Computed values

formula, space group, functional, bulk modulus B0 [GPa], lab value
Fe2P-type Pt2Ge, -, r2SCAN+rVV10, 205, -
LiYF4, I41/a, r²SCAN, 87, bulk modulus 81 GPa
AgAsTeO6, "P312, #149", r²SCAN, 92, -
Hf2MgN3, "Pnma, #62", r2SCAN+rVV10, 247, -
Al2Ca5Si3O14, "C2/c, #15", r²SCAN, 172, -
InLi2, "Cmcm, #63", r²SCAN, 30, -
β-strontium cyanamide, "R-3m, #166", r2SCAN+rVV10, 65, -
orthorhombic barium disilicide, -, r2SCAN+rVV10, 36, "bulk modulus 27.94 GPa (powder, high-pressure X-ray diffraction)"
Ni2MgSb, "Fm-3m, #225", r²SCAN, 128, -
CdClF, "R-3m, #166", r2SCAN+rVV10, 32, -
SrLaN4, C2, r²SCAN, 86, -
V3TmO9, "C2/c, #15", r²SCAN, 30, -
MgTi3O6, R-3, r2SCAN+U, 154, -
Ra3Al5, P63/mmc, r²SCAN, 33, -
Mg4BaSi2, "P42/mnm, #136", r²SCAN, 48, -
Bi3Gd5, "P63/mcm, #193", r2SCAN+rVV10, 60, -
Tl5Ho4, "P63/mcm, #193", r²SCAN, 60, -
In2TeS2, "I41md, #109", r²SCAN, 19, -
MgPr2Ge2, "P4/mbm, #127", r²SCAN, 69, -
Zr2SiAs3, "P-4m2, #115", r²SCAN, 120, -
Ba3Al2Ge3, Pnma, r²SCAN, 35, -
Bi4As2Se3, P-3m1, r²SCAN, 30, -
CsHgTe, Immm, r²SCAN, 16, -
Na3InBi2, P21/c, r2SCAN+rVV10, 25, -
Pd3Ir2, "R-3m, #166", r²SCAN, 247, -
CsCu(SO4)2, C2/m, r2SCAN+U, 36, -
NiS2O6F2, R-3, r2SCAN+U+rVV10, 22, -
NiCoB, "Fmmm, #69", r2SCAN+rVV10, 271, -
Ni4Ca3Ge4N3, "I4/mmm, #139", r²SCAN, 120, -
AuSrAs, "P63/mmc, #194", r2SCAN+rVV10, 67, -
CoCr, "P4/mmm, #123", r²SCAN, 118, -
ZrKS2, "R-3m, #166", r²SCAN, 61, -